Calculated properties

formula & space group & case & method & remark & result & lab value \\
\hline
ordered In0.5Ga0.5AlO3 & #160 & - & MACE-MPA-0 (machine-learned potential) & - & bulk modulus 183 GPa & - \\
LaAl2Sb & P4/mmm & - & DFT-HSE06 & - & energy of formation -0.50 eV per atom & - \\
NiAs-type ScTe & P63/mmc & - & DFT (LDA) & without LO-TO splitting & top optical phonon 237 cm⁻¹ & - \\
Cd$_{2}$Zn$_{3}$Te$_{5}$ & I-4m2, no. 119 & under +1.2% shear between [100] and [001] & DFT-HSE06 & - & mean distance to the nearest neighbour 2.702 Å; shortest distance from Zn to its first shell of neighbours 2.671 Å; longest distance from Zn to its first shell of neighbours 2.687 Å & - \\
Ca2NiPt3 & R-3m & - & PET-OMat-S (machine-learned potential) & - & energy of formation -0.82 eV per atom & - \\
Cr1 O3 Y1 & R-3c & with the lattice vectors of LaCrO3 & DFT-r2SCAN & - & largest spin moment on one atom 2.442 μB & unstrained Cr1 O3 Y1 (Pnma): ordered moment 2.96 μB (for Cr, 4.2 K) \\
V$_{4}$SnTe$_{8}$ & F-43m, no. 216 & - & DFT-PBEsol & - & density of states within about 0.4 eV of the Fermi level 0.556 states/eV per atom; spin polarisation near the Fermi level -24.35 %; shear modulus (Hill average) 28.24 GPa; Young's modulus (Hill average) 72.26 GPa; elastic constant C11 88.36 GPa; elastic constant C12 37.70 GPa & - \\
BaAu$_{3}$B$_{2}$ & P6/mmm, no. 191 & - & TM & doubtful: it includes the strain energy of another functional's geometry & energy of formation 0.20 eV per atom & - \\
Ga3AlN2As2 & Cm & - & PET-MAD-S 1.6 (machine-learned potential) & - & lowest optical phonon at the zone centre (negative if imaginary) 70.31 cm⁻¹ & - \\
CdSc$_{3}$O & Pm-3m, no. 221 & - & DFT-PBEsol & - & calculated band gap 0.00 eV & - \\
NaLuRuH$_{6}$ & F-43m, no. 216 & - & DFT-PBEsol & - & shear modulus (Hill average) 52.23 GPa; Young's modulus (Hill average) 127.2 GPa; elastic constant C11 145.8 GPa; elastic constant C12 39.60 GPa; elastic constant C44 51.67 GPa & - \\
CaCu2SiS4 & I-42m & - & DFT-r2SCAN & - & lowest optical phonon at the zone centre (negative if imaginary) 67.26 cm⁻¹; mean electronic relative permittivity 6.140; long-wavelength refractive index (mean over directions) 2.478; birefringence (extraordinary less ordinary index) -0.093 & - \\
rhombohedral Se & R-3 & at 8 GPa & PET-MAD-S 1.6+D3(BJ) (machine-learned potential) & - & volume 21.4 Å³ per atom & Se (R-3) at ambient pressure: volume 27.51 Å³/atom (diffraction) \\
BaSrMgB2S6 & Cm & -1% biaxial strain in the (100) plane & DFT-PBEsol & - & energy relative to the unstrained cell 1.531 meV/atom; mean in-plane stress, positive in tension -1.181 GPa & - \\
SnSe$_{3}$ & P4/mmm, no. 123 & - & DFT-PBEsol & without LO-TO splitting & top optical phonon 175 cm⁻¹ & - \\
VMo & Pm-3m, no. 221 & superlattice period 1 + 1 & PET-OMAD-S (machine-learned potential) & - & bulk modulus 215 GPa & - \\
FrCs$_{2}$I$_{3}$Br$_{6}$ & C2/m, no. 12 & - & DD-RSH-CAM & - & calculated smallest direct gap 4.101 eV & - \\
RbCO$_{3}$ & R-3c, no. 167 & - & DFT (LDA) & without LO-TO splitting & top optical phonon 1476 cm⁻¹ & - \\
In3GaSe2S2 & R3m & +1.5% uniaxial strain along [11-20] & HSE06+D3(BJ) & - & lowest optical phonon at the zone centre (negative if imaginary) 22.82 cm⁻¹ & - \\
InAlN$_{2}$ & R-3m, no. 166 & - & DFT-PBEsol & - & volume 10.4 Å³ per atom & - \\
HfVSn & I4/mmm, no. 139 & - & PET-MAD-S 1.6 (machine-learned potential) & - & lowest optical phonon at the zone centre (negative if imaginary) 69.90 cm⁻¹ & - \\
CuSiAsTe & R3m, no. 160 & - & DFT (LDA) & - & volume 22.7 Å³ per atom & - \\
CoAsS (cobalt arsenide sulfide) & Pmn2$_{1}$, no. 31 & - & DFT-PBEsol & without LO-TO splitting & top optical phonon 403 cm⁻¹ & - \\
CdAl$_{4}$P$_{4}$Te & R3m, no. 160 & ε_[11-20] = -2%, uniaxial & SevenNet-0 (machine-learned potential) & without LO-TO splitting & top optical phonon 410 cm⁻¹ & - \\